| compound | space group | system | functional | remark | result | experiment |
|---|---|---|---|---|---|---|
| AuGa2 | - | (111) film, about 14 Å thick, with Sb for the outermost Ga | PW91 | - | calculated Eg 0.00 eV | - |
| α-GeSe | Pnma | 2D form, 4-layer slab | rev-vdW-DF2 | - | E_vac − E_CBM 3.91 eV | GeSe (Pnma): electron affinity = 4.27 eV (ionisation energy less the band gap) |
| Sr2GaTaO6 | I4/m | - | SCAN | doubtful: it includes the strain energy of another functional's geometry | formation enthalpy -3.09 eV/atom | - |
| Ta3Ge4Si2(001) | C222 | 20.0 Å thick | LDA | - | D(E) averaged from about 0.2 eV below to about 0.2 eV above EF 0.557 states/eV per atom | - |